First-principles data

K3Rh9In3Sn8 (space group R-3m) / r2SCAN+rVV10 / V/N: 23.4 Å³ per atom
ordered Hg₀.₇₅Zn₀.₂₅S (space group #63) / r²SCAN / computed band gap: 0.50 eV
In₁₄Hg₆Cu₁₄BPS₃₄ (space group #1) / r2SCANh / computed band gap: 0.81 eV
Pd₁₁Ge₂Te₂ (space group #227) / r2SCAN+rVV10 / computed band gap: 0.00 eV
orthorhombic CoMnSi (space group #62) / r²SCAN / maximum local magnetic moment: 3.37 μ_B / saturation magnetic polarisation J_s: 1.28 T / Fermi-level spin polarization magnitude: 5 % / FM stabilisation energy against the most favourable competing order: 78 meV per magnetic atom; vs lab value: ordered moment 2.2 μB (for Mn, roughly, in the non-collinear state)
YbPtInGa (space group Pnma), (112) surface / r²SCAN / r²SCAN adsorption energy E_ads of molecularly adsorbed H₂: -0.15 eV
Ni₆NbZr (space group #187) / RPA on RPBE's orbitals, for r2SCAN's lowest face / surface formation energy calculated within the random-phase approximation (RPA): 2.38 J m-2
FeLi₃O₄ (space group #13) / r2SCAN+U / shear modulus: 77 GPa / modulus of elasticity in tension: 184 GPa
Al₄La₃SrO₁₂ (space group #166) / r²SCAN / crystal density: 6.13 g/cm³ / decomposition energy (negative if stable): 22 meV per atom / E_coh: 6.53 eV per atom / N(E_F): 0.40 per eV per atom
InAl3Te6 (space group P32), Te vacancy / the study of a defect in HSE06 (with r2SCAN+rVV10's lattice and size correction) / HSE06 defect acceptor level above the VBM: 1.48 eV / energy distance from the anion vacancy's deepest charge transition level to the closer band edge with the HSE06 hybrid functional: 0.31 eV
alpha-CaSiN₂ / HSE06 / computed direct gap E_g^dir: 4.87 eV; vs lab value: optical gap 4.16 eV (orthorhombic, approximate value, diffuse reflection spectrum)
CdSiN₂(100) (space group #33) / r2SCAN+rVV10 / ionization potential: 5.26 eV